DFT results

Sc2LaAlO6 (R3) by DFT-PBE -> hole mass (harmonic mean over directions) 2.196 m_e
HfGeO4 (P-4m2) by DFT-PBE -> electron effective mass 0.23 electron masses
Al3NPAs (P3m1), (0001) biaxial strain, ε = -1% by DFT-r2SCAN -> volume 17.3 Å³ per atom
Cu2NiSn (Amm2), uniaxial strain ε = +1.5% along [100] by PET-OMAD-S (machine-learned potential) -> volume 13.3 Å³ per atom; vs lab value: unstrained Cu2NiSn (Fm-3m): volume 13.26 Å³/atom (diffraction)
B2 IrGa, at the lattice parameters of IrAl by LDA (VWN) -> calculated band gap 0.00 eV
zinc-blende AlP (F-43m), uniaxial strain ε = -0.8% along [110] by DFT-PBE -> calculated band gap 1.52 eV; vs lab value: unstrained AlP (F-43m): band gap 2.45 eV (300 K, indirect)
ordered Mg0.5Zn0.5Te (P3m1) by DFT-PBEsol -> density 4.676 g/cm³, mean distance to the nearest neighbour 2.672 Å, lattice constant a 4.401 Å, lattice constant c 7.301 Å, mean distance from the Mg site to its 4 nearest neighbours 2.757 Å
19H-SiC, under biaxial strain of +2.25% in the (11-20) plane, other dimensions fixed by DFT-r2SCAN -> electron effective mass 0.41 electron masses; vs lab value: unstrained SiC (alpha, wurtzite, P63mc): electron mass 0.6 m_e (300 K)
Ti2NbCo4Al5 (Pm), (100) biaxial strain, ε = -0.75% by DFT-PBEsol -> volume 13.3 Å³ per atom
ordered WS1.5Te0.5 (P3m1) by GW (G0W0 from LDA) -> calculated band gap 1.03 eV
Ag2Y (Fd-3m) by DFT-PBEsol -> density of states within about 0.2 eV of the Fermi level 0.857 states/eV per atom
GaAl2BSb4 (Pmm2) by MACE-MPA-0 (machine-learned potential) -> volume 26.8 Å³ per atom
TiVO4 (Cmmm), ε = -3% along [001], all other strain components zero by DFT-PBE -> density of states within about 0.2 eV of the Fermi level 0.434 states/eV per atom, spin polarisation near the Fermi level 95.95 %, largest spin moment on one atom 0.743 μB, energy relative to the unstrained cell 14.52 meV/atom, uniaxial stress, positive in tension -15.23 GPa
InB3N4 (C2/m) by r²SCAN+D3(BJ) -> density of states within about 0.4 eV of the Fermi level 0.086 states/eV per atom
monoclinic HfO2 (P21/c), ε = +3% along [100], all other strain components zero by DFT-PBE -> calculated smallest direct gap 3.977 eV; vs lab value: unstrained HfO2 (monoclinic, P21/c): smallest direct gap 5.61 eV (powder, 300 K, diffuse reflectance)
Hf4CP4 (I4/mmm), under biaxial strain of -3.6% in the (001) plane, other dimensions fixed by DFT-r2SCAN -> calculated band gap 0.00 eV
InGaO3 (R3c) by DFT-HSE06 -> calculated band gap 3.08 eV; vs lab value: InGaO3 (β-Ga2O3 type, C2/m): band gap 3.3 eV (approximate)
ordered MoS1.25Se0.75 (Pm), Pm configuration, 55% heteroatomic pairs by rVV10 (remark: doubtful: it includes the strain energy of another functional's geometry) -> formation energy -0.79 eV per atom
ordered In0.5Ga0.5Se (I222) by DFT-PBE (remark: doubtful: the gap is so narrow that the bands may be crossed or inverted) -> calculated smallest direct gap 0.041 eV
ordered In0.5Ga0.5N (P-4m2), ε = +2% along [100], all other strain components zero by DFT-PBE -> mean distance to the nearest neighbour 2.052 Å, shortest distance from N to its first shell of neighbours 2.006 Å, longest distance from N to its first shell of neighbours 2.181 Å
W2CoPt (Pmm2) by DFT-PBEsol -> density of states within about 0.2 eV of the Fermi level 0.574 states/eV per atom, mean Fermi velocity 4.508 10⁵ m/s
InGaAl2O6 (Pm) by PBEsol+D3 (remark: doubtful: it includes the strain energy of another functional's geometry) -> formation energy -2.19 eV per atom
TaFe6Si6 (P6/mmm) by DFT-r2SCAN (remark: not the ground state) -> magnetic moment 0.99 μB per atom
W3NbS4Te4 (Pm), (010) biaxial strain, ε = +1.2% by r²SCAN+D3(BJ) -> longest distance from Nb to its first shell of neighbours 2.423 Å, strain normal to the (010) plane -0.946 %